Simulation summary

formula  symmetry  case  experimental value  theory  remark  result
Li4IrO4  I4/m  -  -  SevenNet-l3i5 (machine-learned potential)  not the ground state; without LO-TO splitting  highest optical phonon frequency at Γ 679 cm-1
C₁₂H₁₀Cl₂HgN₂O₄  #2  -  -  HSE06+D3(BJ)  -  average electron effective mass 5.13 m_0
Pb₅S₄Se  #87  -  -  DFT-LDA  doubtful: the gap is so narrow that the bands may be inverted  average electron effective mass 0.12 m_0
MoF6  Im-3m  at 6 GPa  -  evGW0@r2SCAN  -  calculated direct band gap 8.814 eV
NiLaAs₂  #129  -  -  rMS-RPBEl  -  formation enthalpy -0.95 eV per atom
BiLuSi₂O₇  #5  -  -  B3PW91  -  calculated band gap 5.13 eV
K₃NaAg₂SbBi  #6  Pm atomic arrangement with 48% mixed pairs  -  DFT-LDA  doubtful: a label or description may not fit the structure that was computed  calculated band gap 0.65 eV
HfRh5  Cmmm  +1% biaxial strain in the (001) plane, other dimensions held  -  r2SCAN meta-GGA  -  average nearest-neighbor distance 2.718 angstrom; shortest Hf–neighbor distance in the first coordination shell 2.749 angstrom; longest Hf–neighbour distance in the first coordination sphere 2.809 angstrom
C₁₃H₁₆Ru  #19  under 4 GPa pressure  C13H16Ru (P212121) at ambient pressure: volume 8.90 Å³/atom (150 K, diffraction)  PET-MAD-S 1.6+D3(BJ) (machine-learned potential)  -  average volume per atom 7.0 Å³ per atom
palmierite-type strontium orthovanadate  -  (10-10)-plane biaxial strain: +2%  -  DFT-LDA  -  hole effective mass mh* harmonically averaged over directions 1.984 m_0
Nb₄Zr  #12  -  -  r2SCAN meta-GGA  -  average volume per atom 18.9 Å³ per atom
Si₂GeSn  #25  (001)-plane biaxial strain: +3%  -  PET-OMAD-S (machine-learned potential)  -  strain energy Es 12.74 meV/atom; mean in-plane stress (negative in compression) 2.756 GPa